triclinic Li2NiW2O8 (space group P-1), biaxially strained by +2% in the (010) plane by DFT-PBE => largest spin moment on one atom 1.578 μB, energy relative to the unstrained cell 5.098 meV/atom, mean in-plane stress, positive in tension 4.107 GPa [expt.: unstrained Li2NiW2O8 (triclinic, P-1): ordered moment 1.8 μB (for Ni, 1.5 K, neutron powder diffraction)]